First-principles data

Experimentally, NaBiS2 (alloy, Fm-3m) has a band gap of 1.4 eV (nanostructure, optical absorption). HSE06 with spin-orbit coupling gives sodium bismuth disulfide (NaBiS$_2$) in I4$_1$/amd a calculated bandgap energy of 0.29 eV.

As measured, Al2O3 (R-3c) has an optical gap of 8.8 eV (corundum (alpha), 300 K, optical spectroscopy). DD-RSH-CAM gives sapphire (aluminum(III) oxide) a calculated bandgap energy of 10.06 eV.

HSE06 hybrid DFT predicts that CaTe$_2$O$_5$ in P4$_2$/nbc has a calculated bandgap energy of 4.41 eV.

HSE06 hybrid DFT predicts that PaBO4 in I41/a has a calculated bandgap energy of 3.88 eV.

r2SCAN meta-GGA gives Cu$_2$AlBTe$_4$ in I$\bar{4}$ a calculated bandgap energy of 1.28 eV.

HSE06 hybrid DFT predicts that ordered Sb$_2$Se$_{2.625}$S$_{0.375}$ in P$\bar{1}$ has a calculated bandgap energy of 1.47 eV.

HSE06 hybrid DFT predicts that AgInZrF8 in P-1 has a calculated bandgap energy of 4.98 eV.

HSE06 hybrid DFT gives Si9O4N6 in P21 a calculated bandgap energy of 1.88 eV.

Measurements on AlAs (zincblende, F-43m) find a band gap of 2.15 eV (298 K). HSE06 hybrid DFT gives wurtzite aluminium arsenide in P6$_3$mc a calculated bandgap energy of 2.39 eV.

HSE06 hybrid DFT gives RbPaO3 in Pm-3m a calculated bandgap energy of 4.99 eV.

As measured, Cs2O (R-3m) has a band gap of 2.1 eV (n-type, approximate). HSE06+D3 gives dicesium oxide (Cs$_2$O) in P6$_3$/mmc a calculated bandgap energy of 2.34 eV.

r2SCAN+rVV10 predicts that Cs6Tl2ScTe4F23 in P2/m has a calculated bandgap energy of 1.53 eV.

HSE06 hybrid DFT predicts that CuNbMo2Se6 in Pm has a calculated bandgap energy of 0.89 eV.

BEEF-vdW gives Zr8Co7Bi8 in F-43m a calculated bandgap energy of 0.00 eV.

G0W0 with spin-orbit coupling gives SrPbS$_2$ in P4/mmm a calculated bandgap energy of 0.94 eV.

PBE0 predicts that Tl$_3$PaF$_8$ in Pm$\bar{3}$m has a calculated bandgap energy of 5.31 eV.